DFT results

Mg2Zn3O5 (Cm), +1% uniaxial strain along [100] by rigid-ion Morse (force field) => volume 11.9 Å³ per atom
ScPb2BiO6 (Fm-3m) by SevenNet-l3i5 (machine-learned potential) => volume 14.6 Å³ per atom
SiO2 (P6222) by PBE+D3(BJ) => volume 13.8 Å³ per atom [observed: volume = 13.23 Å³/atom (diffraction)]
Sr2CrMoO8 (I-4m2) by GGA-PBE (remark: doubtful) => volume 16.7 Å³ per atom
YSc6AlN8 (C2/m), +1.6% uniaxial strain along [001] by GGA-PBE => volume 11.7 Å³ per atom
C2GeSi (R3m) by GFN1-xTB (tight binding) => volume 11.8 Å³ per atom
Ta4Fe3Ni9 (P-6m2) by GGA-PBE => volume 12.3 Å³ per atom
Ba2BiNbO6 (Pmm2) by GGA-PBEsol => volume 17.3 Å³ per atom
SiC (silicon carbide) (P-6m2), +2.4% biaxial strain in the (0001) plane by r²SCAN+rVV10 => volume 14.6 Å³ per atom [observed: unstrained SiC (R3m): volume = 10.33 Å³/atom (diffraction)]
Sc6GaN7 (Immm), -0.5% biaxial strain in the (001) plane by SevenNet-l3i5 (machine-learned potential) => volume 11.2 Å³ per atom
hexagonal YGaO3 (P63cm) by SevenNet-l3i5 (machine-learned potential) => volume 12.7 Å³ per atom
MgMnSe2 (P-4m2) by DFT-LDA => volume 24.2 Å³ per atom
NaInI4 (sodium tetraiodoindate) (P3m1) by r²SCAN+D4 => volume 35.4 Å³ per atom [observed: NaInI4 (P21/c): volume = 42.34 Å³/atom (diffraction)]
W4MoN5 (P-6m2), +1% biaxial strain in the (0001) plane by GGA-PBE => volume 10.4 Å³ per atom
Pd5CuSn6 (P-3m1) by DFT-LDA => volume 19.0 Å³ per atom
BaSrTi2O6 (Amm2) by r2SCAN meta-GGA => volume 12.5 Å³ per atom
NbZrO4 (P-4m2), +2.4% biaxial strain in the (001) plane by BLYP => volume 12.1 Å³ per atom
Mo2SSe2Te (P3m1) by PBE+D3(BJ) => volume 20.1 Å³ per atom
Ga5NP3As (Imm2) by GGA-PBEsol => volume 18.5 Å³ per atom
In2GaPAs2 (Imm2) by GGA-PBE => volume 26.5 Å³ per atom
antiperovskite Co3SnC by GGA-PBEsol => volume 11.0 Å³ per atom
cubic antiperovskite La3AlN, at 1 GPa by r2SCAN meta-GGA => volume 26.1 Å³ per atom
Mo6PtAl (Pm-3), +0.75% uniaxial strain along [111] by MACE-MPA-0 (machine-learned potential) => volume 15.7 Å³ per atom
Sr3Hf3Al16 (C2/m), -2% biaxial strain in the (001) plane by GGA-PBE => volume 20.4 Å³ per atom
Sc2B3As5 (Fmm2), at 0.5 GPa by DFT-LDA => volume 15.2 Å³ per atom
Cd4S2SeTe (P3m1) by Stillinger-Weber (force field) => volume 27.6 Å³ per atom
HfTiMo2C4 (C2/m), -3% uniaxial strain along [010] by GGA-PBE => volume 10.7 Å³ per atom
Fe4GeSi3 (R3), +2% biaxial strain in the (0001) plane by MACE-MPA-0 (machine-learned potential) => volume 11.6 Å³ per atom
SnGe7 (P-43m) by r2SCAN meta-GGA => volume 24.4 Å³ per atom
B2 ScPt (Pm-3m) by PET-OMAD-S (machine-learned potential) => volume 17.3 Å³ per atom [observed: volume = 17.45 Å³/atom (diffraction)]
InAl2GaS6 (R3), +2.4% biaxial strain in the (11-20) plane by DFT-LDA => volume 18.5 Å³ per atom
AlAs (aluminum arsenide) (R-3m) by GGA-PBEsol => volume 18.2 Å³ per atom [observed: AlAs (F-43m): volume = 22.67 Å³/atom (diffraction)]